First-principles data

We ran DFT-PBE on Cu2BaPAs (I4mm, tetragonal) and found that its density of states within about 0.2 eV of the Fermi level is 0.475 states/eV per atom.

We ran DFT-PBEsol on Ga3AlP4 (R3m) (+4.5% shear strain between [1-100] and [11-20]) and found that its theoretical band gap is 1.1 eV.

When SiC (R3m) is measured, the volume is 10.34 Å³/atom (diffraction). We ran SevenNet-l3i5 (machine-learned potential) on 4H-SiC and found that its volume is 10 Å³ per atom.

We ran PET-MAD-S 1.6 (machine-learned potential) on TaSF2 (P4/mmm, tetragonal) (+2% biaxial strain parallel to (001)) and found that its volume is 20 Å³ per atom.

We ran DFT-r2SCAN on Ta3TiSi8 (C222) (-1.2% uniaxial strain along [010]) and found that its density of states within about 0.4 eV of the Fermi level is 0.276 states/eV per atom, its energy relative to the unstrained cell is 2.049 meV/atom and its uniaxial stress, positive in tension is -4.033 GPa.

When NiPtCoCu (Pmmm, orthorhombic) is calculated with DFT-PBEsol, the net magnetic moment is 0.7 μB per atom.

When Ni4Pt4GeSi7 (Pm, monoclinic) (-3.6% biaxial strain parallel to (001)) is calculated with DFT-r2SCAN, the density of states within about 0.4 eV of the Fermi level is 0.297 states/eV per atom.

We ran PBE+D3(BJ) on SnHfS4 (P-3m1, trigonal) and found that its shear modulus (Hill average) is 25.52 GPa, its Young's modulus (Hill average) is 62.58 GPa, its elastic constant C11 is 137.2 GPa, its elastic constant C12 is 30.22 GPa and its elastic constant C13 is 10.27 GPa.

When SnCu2Ag (F-43m, cubic) is calculated with DFT-PBEsol, the lattice constant a is 6.288 Å, the density is 9.451 g/cm³, the mean distance to the nearest neighbour is 2.723 Å, the shortest distance from Sn to its first shell of neighbours is 2.723 Å and the longest distance from Sn to its first shell of neighbours is 2.723 Å.

We ran DFT-r2SCAN on In2Sc2YN5 (R3m, rhombohedral) (+1.5% [11-20] uniaxial strain) and found that its theoretical band gap is 1.6 eV.

When MoFe6Ca4O16 (Fmm2, orthorhombic) is calculated with DFT-r2SCAN, the net magnetic moment is 0.0 μB per atom.

When TaNaSO2 (P4/mmm, tetragonal) (-1% biaxial strain parallel to (110)) is calculated with HSE06@PBE, the theoretical band gap is 2.6 eV.